Calculated properties

Within r²SCAN, B2N2Se (P2) is found to have a ΔH_f of -1.08 eV per atom. Within r2SCAN+U, Sr2NiO4 (R32) is found to have a ΔH_f of -2.10 eV per atom. Within r2SCAN+U, LaMnF6 (P4_2/m) is found to have a ΔH_f of -3.60 eV per atom. Within r2SCAN+rVV10, NiCo3S4 (P-42m) is found to have a ΔH_f of -0.37 eV per atom. Within r2SCAN+rVV10, Tl2Sb4S (R-3m) is found to have a ΔH_f of -0.16 eV per atom. Bi2Fe2O5 (P-3) was studied in r2SCAN+U+rVV10, where its ΔH_f equals -1.37 eV per atom. Within r²SCAN, Fe8CoP (P6_3/mmc) is found to have a ΔH_f of -0.05 eV per atom. FeVF5 (P4_2/mnm) was studied in r2SCAN+U, where its ΔH_f equals -2.87 eV per atom. Within r²SCAN, Pt2WO5 (P1) is found to have a ΔH_f of -1.32 eV per atom. Within r2SCAN+U, LaCuO3 (Pnma) is found to have a ΔH_f of -2.27 eV per atom. ThSiO4 (I41/amd) was studied in r²SCAN, where its ΔH_f equals -3.63 eV per atom. In experiments on ThSiO4 (I41/amd), the formation enthalpy is -2144 kJ/mol (powder, 298 K, oxide melt solution calorimetry). ReMn2AlC (P4/mmm) was studied in r²SCAN, where its ΔH_f equals -0.15 eV per atom. NiSnSb2S6 (P-31m) was studied in r2SCAN+rVV10, where its ΔH_f equals -0.28 eV per atom. Fe3O4F (Cmcm) was studied in r²SCAN, where its ΔH_f equals -1.76 eV per atom. Within r2SCAN+rVV10, LiAlHO (Pm) is found to have a ΔH_f of -1.44 eV per atom. MgTiO2 (P6_3/mmc) was studied in HSE06, where its ΔH_f equals -2.68 eV per atom. Within r2SCAN+rVV10, Be3Bi2P4 (P1) is found to have a ΔH_f of -0.24 eV per atom. Cu2Zr2O5 (P2_1/c) was studied in r²SCAN, where its ΔH_f equals -2.60 eV per atom. Within r2SCAN+rVV10, LiBiSe2 (P3m1) is found to have a ΔH_f of -0.81 eV per atom. Within r2SCAN+U+rVV10, YVI5 (C2/m) is found to have a ΔH_f of -1.24 eV per atom. Within r2SCAN+rVV10, LaMg2MnGaP4 (Cm) is found to have a ΔH_f of -0.87 eV per atom. Within r²SCAN, Mn4Ir2H11 (P1) is found to have a ΔH_f of -0.15 eV per atom. Within r2SCAN+rVV10, GaSnTaS5 (P3m1) is found to have a ΔH_f of -0.78 eV per atom. LaMn3AlN4 (P-4) was studied in r²SCAN, where its ΔH_f equals -0.97 eV per atom. Within r²SCAN, MgNb2Si (Pmc2_1) is found to have a ΔH_f of -0.43 eV per atom. Within r2SCAN+rVV10, PmScSiO5 (P2_1/c) is found to have a ΔH_f of -3.61 eV per atom. Within r2SCAN+rVV10, Zn5Te3Se2 (P2221) is found to have a ΔH_f of -0.64 eV per atom. Within r²SCAN, Sr3Ni2O6 (R-3c) is found to have a ΔH_f of -2.21 eV per atom. Within r2SCAN+rVV10, CsCoBr3 (P6_3/mmc) is found to have a ΔH_f of -1.24 eV per atom. K3LiMgMn2Zn7InP9 (Cm) was studied in r²SCAN, where its ΔH_f equals -0.51 eV per atom. Within r²SCAN, MnFeSi5 (Cmmm) is found to have a ΔH_f of -0.15 eV per atom. Within r2SCAN+rVV10, ZnB4Sb3 (P1) is found to have a ΔH_f of 0.06 eV per atom.